DFT results

[DFT-r2SCAN] orthorhombic Pt₃Rb₂S₄ (Fmmm), same cell size and shape as Rb₂Ni₃S₄: theoretical band gap = 0.79 eV
[DFT (LDA)] trigonal SnPb₂I₆ (P3m1), biaxially strained by +3% in the (0001) plane (remark: doubtful): hole mass (harmonic mean over directions) = 1.745 m_e
[DFT-PBEsol] Ga2O3 (C2/c), on the lattice of Al2O3: mean distance to the nearest neighbour = 1.848 Å, mean distance from the Ga site to its 5 nearest neighbours = 1.902 Å
[PET-OMat-S (machine-learned potential)] trigonal Sn₂CGe (P3m1): elastic constant C44 = 25.54 GPa, Poisson's ratio (Hill average) = 0.314, Vickers hardness (empirical estimate) = 3.988 GPa, longitudinal speed of sound in a polycrystal = 4.071 km/s, transverse speed of sound in a polycrystal = 2.121 km/s, elastic Debye temperature = 249.3 K
[DFT-PBE] spinel iron thiochromite (remark: doubtful: the average over energy may be far from the value at the Fermi level itself, and can even change the other way): density of states within about 0.4 eV of the Fermi level = 0.471 states/eV per atom, spin polarisation near the Fermi level = 90.93 %
[PBE+D3(BJ)] trigonal Sn₄ZrS₈Se₂ (P3m1), biaxially strained by +1% in the (0001) plane: strain normal to the (0001) plane = -0.811 %
[DFT (LDA)] gallium mononitride: bulk modulus = 199 GPa; vs experiment: bulk modulus = 203 GPa (wurtzite)
[DFT-PBE] cubic Ir₄C (Pm-3m): lattice constant a = 4.068 Å, density = 19.27 g/cm³, mean distance to the nearest neighbour = 2.202 Å
[DFT-PBEsol] B2 RhY (Pm-3m) (remark: doubtful): density of states within about 0.2 eV of the Fermi level = 0.528 states/eV per atom, mean Fermi velocity = 4.889 10⁵ m/s
[DFT-PBEsol] half-Heusler BiNiLu: volume = 20.9 Å³ per atom
[HSE06@PBE] anti-Ruddlesden-Popper Sr4Sb2O (I4/mmm): theoretical smallest direct gap = 1.831 eV
[DFT-PBEsol] CrCoS₂Br₂, 2D sheet, in-plane εxx = εyy = +0.8%: density of states within about 0.2 eV of the Fermi level = 0.232 states/eV per atom, spin polarisation near the Fermi level = 28.46 %, largest spin moment on one atom = 2.760 μB, energy relative to the unstrained cell = 1.114 meV/atom, mean in-plane stress, positive in tension = 0.913 N/m
[rev-vdW-DF2] trigonal Ge₂Ga₂Te₅ (P-3m1): density = 6.267 g/cm³, mean distance to the nearest neighbour = 2.841 Å, lattice constant a = 4.122 Å, lattice constant c = 16.62 Å, mean distance from the Ga site to its 6 nearest neighbours = 2.920 Å
[DFT-PBE] Bi₂Te₂S, 2D sheet, uniaxial Δa/a0 = +3.6% at fixed transverse dimensions, with a the shortest lattice vector: theoretical band gap = 0.76 eV
[DFT-PBE] NaAgClBr (R3m) (remark: doubtful; without LO-TO splitting): highest zone-center phonon = 164 cm⁻¹
[rev-vdW-DF2] Ge2BiSbTe5 (R3m), at 3 GPa: volume = 29.1 Å³ per atom
[DFT-PBEsol] V2S3Se, sheet: density of states within about 0.2 eV of the Fermi level = 0.660 states/eV per atom, spin polarisation near the Fermi level = -5.80 %, largest spin moment on one atom = 0.352 μB
[DFT-PBE] WZ gallium monoarsenide: volume = 23.7 Å³ per atom; vs experiment: GaAs (F-43m): volume = 22.59 Å³/atom (diffraction)
[PBE+D3(BJ)] rhombohedral Cd₄S₃Se (R3m), biaxially strained by -1% in the (0001) plane: electron effective mass = 0.10 electron masses
[WC] monoclinic Ge₂Sc₂S₂Te₃ (Cm), pressurized to 1.5 GPa: electron effective mass = 0.50 electron masses
[B3LYP] monoclinic Ga₄ScYN₆ (Cm): theoretical smallest direct gap = 4.367 eV
[DFT-PBE] tetragonal SnFe₂PbO₆ (P4/mmm): formation energy = -1.07 eV per atom
[LDA+SOC] trigonal Ti₂S₃Te (P3m1): density of states within about 0.2 eV of the Fermi level = 0.670 states/eV per atom
[DFT-PBEsol] hexagonal W₃NaO₉ (P6/mmm): formation energy = -2.33 eV per atom
[DFT-r2SCAN] tetragonal BiNaTe₂ (I4₁/amd), [110]–[001] shear strain: +6.75% (remark: doubtful: the cells may differ in a second way, such as a distortion that only some of them made, so their differences needn't come from the stated change): energy relative to the unstrained cell = -1.788 meV/atom, shear stress = 0.631 GPa
[PBE+U] orthorhombic FeNa₄B₂O₆ (Pnnm): formation energy = -2.21 eV per atom
[GFN1-xTB (tight binding)] hexagonal WSSe (P-6m2), biaxially strained by +1% in the (0001) plane: energy relative to the unstrained cell = 2.586 meV/atom, mean in-plane stress, positive in tension = 2.199 GPa
[DFT-PBEsol] tetragonal AlCuNi (I4mm): density of states within about 0.2 eV of the Fermi level = 0.447 states/eV per atom, mean Fermi velocity = 6.520 10⁵ m/s
[DFT-PBE] TaW (P2/m): lattice constant a = 2.825 Å, lattice constant b = 4.581 Å, lattice constant c = 7.908 Å, density = 17.76 g/cm³, mean distance to the nearest neighbour = 2.749 Å, β of the conventional cell = 90.65 °
[DFT-PBEsol] tetragonal LaSiGeTaO₈ (I-4m2), under biaxial strain of +1.5% in the (100) plane, other dimensions fixed (remark: doubtful): hole mass (harmonic mean over directions) = 0.946 m_e, energy relative to the unstrained cell = 7.976 meV/atom
[rSCAN] rhombohedral sodium metabismuthate (R3c) (remark: doubtful: it includes the strain energy of another functional's geometry): formation energy = -1.28 eV per atom
[HSE06@PBE] β-trisilicon tetranitride: theoretical band gap = 5.72 eV; vs experiment: Si3N4 (amorphous): band gap = 5.0 eV (298 K)